{"compound": "tetragonal Zr₂Ag", "space_group": "I4/mmm", "observed": "volume = 21.08 Å³/atom (diffraction)", "method": "GGA-PBE", "volume [Å³ per atom]": 21.4}
{"compound": "C", "system": "sheet, -1.5% biaxial strain in its plane", "method": "GFN1-xTB (tight binding)", "energy relative to the unstrained cell [meV/atom]": 18.46, "mean in-plane stress, positive in tension [N/m]": -7.824}